When ZnSnAs2 (I-42d) is measured, the formation enthalpy is -58.6 kJ/mol, or -0.152 eV/atom. We ran PET-OMAD-S+D3(BJ) (machine-learned potential) on chalcopyrite zinc tin diarsenide in I-42d and found that its ΔH<sub>f</sub> is -0.09 eV/atom.
When Hf1 N8 Zr5 in I-4 is calculated with PET-OMat-S (machine-learned potential), the ΔH<sub>f</sub> is -1.48 eV/atom.
We ran PET-MAD-S 1.6 (machine-learned potential) on Au2 Ge1 K2 Se4 in Fddd and found that its ΔH<sub>f</sub> is -0.74 eV/atom.
We ran PET-OMAD-S (machine-learned potential) on TaSiC2 in P3m1 and found that its ΔH<sub>f</sub> is 0.01 eV/atom.
When Ge1 Ni1 Ti1 in Pnma is calculated with SevenNet-l3i5 (machine-learned potential), the ΔH<sub>f</sub> is -0.72 eV/atom.
We ran revPBE on CdI2-type hafnium(IV) sulfide (remark: doubtful: it includes the strain energy of another functional's geometry) and found that its ΔH<sub>f</sub> is -1.51 eV/atom.
When I2 S1 Sb2 Se1 in Pmc2<sub>1</sub> is calculated with r2SCAN+rVV10 (remark: doubtful: it includes the strain energy of another functional's geometry), the ΔH<sub>f</sub> is -0.51 eV/atom.
When Sr2PbO4-type dicadmium stannate is calculated with DFT-LDA (remark: doubtful: it includes the strain energy of another functional's geometry), the ΔH<sub>f</sub> is -1.63 eV/atom.
We ran SevenNet-0 (machine-learned potential) on La3 O14 Ta2 Y3 in Pm and found that its ΔH<sub>f</sub> is -3.44 eV/atom.
When Pb1 Sn1 Te4 Tl2 in C2/m is calculated with PET-OMAD-S (machine-learned potential), the ΔH<sub>f</sub> is -0.26 eV/atom.
When MgAu2TiGe2 in R3m is calculated with DFT (PBEsol), the ΔH<sub>f</sub> is -0.37 eV/atom.
When a sheet of Mo1 Te4 W1 in Pmmn (layer number N = 1) is calculated with DFT (PBE) (remark: doubtful: it includes the strain energy of another functional's geometry), the ΔH<sub>f</sub> is -0.17 eV/atom.
As measured, KO3Cl (P21/m) has a formation enthalpy of -397.7 kJ/mol (298.15 K, National Bureau of Standards evaluation of thermochemical measurements). We ran DFT (PBEsol) on monoclinic KO3Cl in P21/m and found that its ΔH<sub>f</sub> is -0.85 eV/atom.
We ran PET-MAD-S 1.6 (machine-learned potential) on Al2 N5 Sc2 Y1 in Immm and found that its ΔH<sub>f</sub> is -1.64 eV/atom.
We ran rev-vdW-DF2 on Bi4 Ge1 Sn1 Te8 in C2/m and found that its ΔH<sub>f</sub> is -0.22 eV/atom.
When a sheet of BiSb3TeSe5 is calculated with PET-OMAD-S (machine-learned potential), the ΔH<sub>f</sub> is -0.23 eV/atom.